DFT results

LDA gives the (11-20) ordered Ga0.5Al0.5P surface (space group P3m1, #156) (d_slab = 5.7 Å) an electron affinity (EA) of 4.81 eV.
PET-MAD-S 1.6 (machine-learned potential) predicts that a neutral C vacancy (next to 4 Ta and 2 V) in VTaC2 (space group P4/mmm) (32-atom cell, from the pure elements) has a formation energy E_f of 0.70 eV.
LDA gives Zr substituting for Hf in C49 HfSi2 (space group Cmcm) (10% Zr) an electronic density of states near the Fermi level (within about 0.4 eV) of 0.246 states/eV per atom.
LDA gives the (10-10) 6H-zinc(II) sulfide surface (d_slab = 7.5 Å) an electron affinity (EA) of 4.31 eV. In the lab, ZnS (phase not stated) shows an electron affinity of 3.8 eV.
r2SCAN gives a 2D sheet of NiPS3 (nickel hexathiohypodiphosphate) (remark: not the ground state) an electron affinity (EA) of 4.93 eV.
PBE gives Te on the P site in zinc-blende aluminum monophosphide (1 out of 16) (remark: doubtful) a total spin magnetic moment of the cell of 0.110 Bohr magnetons and a maximum atom-resolved spin moment of 0.002 Bohr magnetons.
PBE+D3(BJ) predicts that the (11-20) surface of MgZn2O3 (space group P3m1) (6.5 Å film) (remark: doubtful: it includes the strain energy of another functional's geometry) has an E_surf of 1.42 J m⁻².
PBE gives the (100) NiCoHfSi2 surface (space group I-4m2, #119) (d_slab = 3.7 Å) an electronic density of states near the Fermi level (within about 0.2 eV) of 0.626 states/eV per atom.
PBEsol gives the (10-10) surface of NiMn (space group R-3m) (3.5 Å film) (remark: doubtful) a mean nearest-neighbor separation of 2.294 Å, a film thickness (nucleus to nucleus) of 2.646 Å and a minimum atomic pair distance r_min of 2.186 Å.
PBE predicts that a neutral Co-on-Fe antisite defect (next to 2 Co and 10 Ni) in Ni8CoFe3 (space group Cmmm, #65) (cell size N_atoms = 24) has an avg. 1NN radial relaxation around the defect (+ outward, − inward) of -0.009 Å and a greatest distance moved by any host atom of 0.016 Å.
PBEsol predicts that the (100) surface of HfSiO4 (space group P-421m) (9.0 Å film) has an E_surf of 0.62 J m⁻².
HSE06@PBE predicts that a sheet of alpha-GeSe (space group Pnma) (3 layers) has an ionisation energy of 4.82 eV. Experimentally, GeSe (orthorhombic (GeS-type, Pnma)) has an ionisation energy of 5.47 eV (photoemission).
LDA gives the (100) TiSiGe surface (space group Fdd2, #43) (d_slab = 6.1 Å) an electronic density of states near the Fermi level (within about 0.2 eV) of 0.773 states/eV per atom.
r2SCAN gives MoTa2 (space group Fmmm, #69) an electronic density of states near the Fermi level (within about 0.4 eV) of 0.849 states/eV per atom.
SCAN predicts that GeO2 (germanium oxide) (space group P63/mmc, #194) (remark: doubtful: it includes the strain energy of another functional's geometry) has a formation energy of -1.58 eV per atom. Measurements on GeO2 (phase not stated) find a formation enthalpy of -580 kJ/mol (298 K).
PBE gives the (010) surface of MgZn3O4 (space group Amm2) (7.9 Å film) an ionisation energy of 5.85 eV.
PBE predicts that Ga on the Si site in AlY2Si2 (space group C2/m, #12) (1 out of 14) has a substitutional energy of 0.47 eV.
PBE predicts that O on the N site (next to 6 Hf) in ordered Hf0.6Zr0.4N (space group R-3m, #166) (with 6.67% oxygen) has an electronic density of states near the Fermi level (within about 0.4 eV) of 0.321 states/eV per atom.
PBE+D3(BJ) gives As on the Te site (site 2 of 4) in Ga3In3Se2Te4 (space group Cm, #8) (1 out of 12) a substitutional energy of 0.95 eV.
MACE-MPA-0 (machine-learned potential) gives cubic potassium hexafluorochromate(IV) a V/N of 17.6 Å³ per atom.
LDA gives ordered PtGe0.5Si0.5 (space group P21/m, #11) an electronic density of states near the Fermi level (within about 0.2 eV) of 0.248 states/eV per atom.
MACE-MPA-0 (machine-learned potential) predicts that LiGeTaO5 (space group C2/c, #15) has a V/N of 13.0 Å³ per atom. In experiments on it, the volume is 12.59 Å³/atom (diffraction).
PBEsol gives TaNbO5 (space group Pm) a V/N of 13.7 Å³ per atom.
PBE predicts that AlCuAg (space group Imm2, #44) has an electronic density of states near the Fermi level (within about 0.2 eV) of 0.220 states/eV per atom and a mean magnitude of the group velocity on the Fermi surface of 11.17 10⁵ m/s.